Computed values

compound  space group  case  functional  result  experiment
TiGeO4  Cmmm, No. 65  -  DD-r2SCANH with spin-orbit coupling  offset of the lowest direct gap above the band gap computed with DD-r²SCANH 0.00 eV  -
Pd3As2Se  P63/mmc  -  DFT (r2SCAN)  total magnetic moment per atom 0.00 μB/atom  -
Rb8In27Sb19  R3m, No. 160  -  r2SCAN+rVV10  formation energy -0.33 eV per atom  -
β1-Cu3Al  Fm-3m  -  r2SCAN, from the optical spectrum  intraband plasma frequency 9.29 eV  -
YAlSi  Cmcm  -  DFT (r2SCAN)  mass per unit volume 4.07 g/cm3; signed distance to the hull of all other phases (positive above) -10 meV/atom; crystal binding energy relative to isolated atoms 4.79 eV per atom; DOS(E_F) 0.28 per eV per atom  -
SrCaSe2  R-3m  -  r2SCAN+rVV10  incompressibility 50 GPa  -
CrHfSbO6 (10-13)  P-31c, No. 163  -  r2SCAN+U  specific surface energy 1.59 J/m2  -
TmCuTe2  P3m1, No. 156  -  r2SCAN+rVV10  V/N 27.1 Å3/atom  -
Sn(C2H6)(HF)2F2·2H2O  P1, No. 1  -  r2SCAN+rVV10  formation energy -1.04 eV per atom  -
BeGaAsTe  Pmn21  -  hybrid DFT (HSE06)  minimum direct CB1–CB2 splitting near the CBM (HSE06, up to 5 eV) 0.03 eV  -
NaAlSn5  P1, No. 1  -  r2SCAN+rVV10  formation energy -0.07 eV per atom  -
Mo4BS8Br3  P-6, No. 174  -  hybrid DFT (HSE06)  calculated energy gap 1.97 eV  -
Be2B2O5  Imm2  -  DFT (r2SCAN)  optical dielectric constant calculated with r2SCAN 2.97  -
La(CO3)(NO3)  P-6m2, No. 187  -  the Bethe-Salpeter equation for an X-ray absorption spectrum (on r2SCAN's bands)  σ_abs at the first N K-edge XAS peak (BSE) 6.98 Mb  -
NaMo2O4  P-1, No. 2  -  hybrid DFT (HSE06)  calculated smallest direct gap 1.00 eV  -
CsZnBi2  I4/mmm, No. 139  -  DFT (r2SCAN)  total magnetic moment per atom 0.00 μB/atom  -
PbThTeO6  P212121, No. 19  temperature: 300  Boltzmann equation in r2SCAN  isotropic average of the lattice thermal conductivity at room temperature at the r2SCAN level 1.92 W m⁻¹ K⁻¹; lowest directional κ_L at room temperature (r2SCAN, phonon BTE) 1.77 W m⁻¹ K⁻¹; lattice thermal conductivity anisotropy ratio κ_max/κ_min at room temperature (BTE, r2SCAN) 1.13; mean phonon Γ/ω (r2SCAN, 300 K) 2.4 %; fraction of the phonon thermal conductivity carried by interband tunneling at room temperature (r2SCAN BTE) 17.05 %  -
WTeI (210)  F-43m, No. 216  -  r2SCAN+rVV10  specific surface energy 0.43 J/m2  -
ScBeSi  P63/mmc  -  r2SCAN+rVV10  formation energy -0.64 eV per atom  -
Ba16GeO17  P21/m  -  r2SCAN+rVV10  formation energy -2.73 eV per atom  -
BaB6O10  P21, No. 4  -  DFT (r2SCAN)  formation energy -2.72 eV per atom  -
Cs2MgSnCl6  Fm-3m, No. 225  -  DFT (r2SCAN)  shear modulus 15 GPa; tensile modulus 39 GPa  -
BAsO3  Pna21, No. 33  -  DFT (r2SCAN)  formation energy -1.85 eV per atom  -
V2B3  Cmcm, No. 63  -  DFT (r2SCAN)  V/N 8.2 Å3/atom  volume 8.41 Å³/atom (diffraction)